DFT results

We ran HSE on Mg2HfO4 (Fd-3m) (at 4 GPa) and found that its calculated band gap is 6.2 eV.

When In3GaP3As (Pmm2) (on the lattice of In3GaP3Sb) is calculated with SCAN, the calculated direct band gap is 0.396 eV.

We ran PET-OMAD-S+D3(BJ) (machine-learned potential) on Cd2HgZn2Te5 (R3m) (remark: without LO-TO splitting) and found that its ω_max(Γ) is 198 cm-1.

We ran PET-OMAD-S (machine-learned potential) on AgAu2AsS4 (I-42m) and found that its lowest zone-center optical phonon frequency (negative if imaginary) is -26.68 cm-1.

When trifluoroarsine (AsF3) (Pna21) (at 1.5 GPa) is calculated with rVV10, the V/N is 14 Å³ per atom.

When FrCs3Cl4 (Cmmm) is calculated with HSE, the lowest zone-center optical phonon frequency (negative if imaginary) is 29.05 cm-1.

When NbPt2 (Immm) is calculated with rev-vdW-DF2, the V/N is 16 Å³ per atom. Measurements on it find a volume of 15.60 Å³/atom (diffraction).

When CdZnTe2 (Pmm2) (-1% biaxial strain in the (001) plane) is calculated with RS-DDH, the calculated direct band gap is 1.695 eV.

When CdHg4Te5 (I-4m2) is calculated with r²SCAN (remark: doubtful: two programs disagree under PBEsol), the average lattice thermal conductivity at 300 K is 0.771 W/(m·K), the lattice thermal conductivity perpendicular to the c axis at 300 K is 0.812 W/(m·K) and the average lattice thermal conductivity of the isotopically pure crystal at 300 K is 0.772 W/(m·K).

We ran HSE on PbZn4Se2Te3 (R3m) and found that its mass density is 5.641 g cm⁻³, its mean nearest-neighbor separation is 2.603 angstrom, its lattice constant a is 4.301 angstrom, its unit cell dimension c is 55.65 angstrom and its ⟨dNN⟩ (Pb site, 4-fold coordination) is 3.000 angstrom.

We ran LDA on BaMgPd2Zn2 (P-3m1) (+1% biaxial strain in the (11-20) plane) and found that its V/N is 20 Å³ per atom.

When Na2N3I (P4/mbm) is calculated with LDA, the calculated band gap is 2.8 eV.

We ran GGA-PBEsol on NaLaTe2 (R-3m) (remark: without LO-TO splitting) and found that its ω_max(Γ) is 154 cm-1.

We ran MS2 on zinc-blende SiGe (F-43m) (+2.4% biaxial strain in the (110) plane) and found that its strain energy is 15.30 meV atom⁻¹ and its mean in-plane normal stress in the tension-positive convention is 4.583 GPa.

When B2NP (R3m) (-0.75% biaxial strain in the (0001) plane) is calculated with SevenNet-l3i5 (machine-learned potential), the V/N is 8 Å³ per atom.

When BaBi2B2O7 (R32) is calculated with MACE-MPA-0+D3(BJ) (machine-learned potential), the V/N is 15 Å³ per atom.